Calculated properties

formula & symmetry & system & functional & remark & result & experiment \\
\hline
TiZr2S4Se2 & - & sheet & DFT-HSE06 & - & calculated smallest direct gap 1.264 eV & - \\
ordered PbS$_{0.25}$Se$_{0.5}$Te$_{0.25}$ & Cm, no. 8 & - & DFT-PBEsol & - & calculated smallest direct gap 0.324 eV & - \\
SnF$_{2}$ & P4$_{2}$/mnm, no. 136 & - & DFT-PBEsol & - & lowest optical phonon frequency at Γ (imaginary shown as negative) -142.0 1/cm; average electronic part of the relative permittivity 3.774; directionally averaged long-wavelength refractive index 1.943 & - \\
natrite (Na$_{2}$CO$_{3}$) & - & biaxially strained by +0.75% in the (001) plane & DFT-PBE & without LO-TO splitting & highest-frequency Γ mode without LO–TO splitting 1399 1/cm & Na2CO3 (C2/m): highest zone-centre phonon = 1425 cm⁻¹ (film, 80 K, infrared absorption) \\
cubic PdS$_{2}$ & - & - & r²SCAN+rVV10 & - & density of states N(E) averaged over approximately E$_{F}$ ± 0.4 eV 0.541 states/eV per atom & - \\
Al$_{4}$N$_{3}$P & P$\bar{4}$3m, no. 215 & - & DFT-PBEsol & - & bulk elastic modulus 155 GPa & - \\
Fe2CoAl & P4/mmm & - & DFT-PBE & - & unit-cell parameter a 3.554 Å; lattice constant c 3.776 Å; density 6.878 g/cm³; mean NN distance 2.513 Å & - \\
CoFe & Amm2, no. 38 & -1.5% axial strain in the [001] direction & DFT-PBE & - & density of states N(E) averaged over approximately E$_{F}$ ± 0.2 eV 0.895 states/eV per atom; spin polarization ratio near the Fermi energy -63.97 %; maximum local spin moment 2.677 Bohr magnetons; strain-induced change in total energy 2.169 meV per atom; uniaxial stress (tension positive) -3.669 GPa & unstrained Fe0.5Co0.5 (B2, Pm-3m): ordered moment = 3 μB (for Fe, ordered alloy, approximate value, polarised neutron diffraction) \\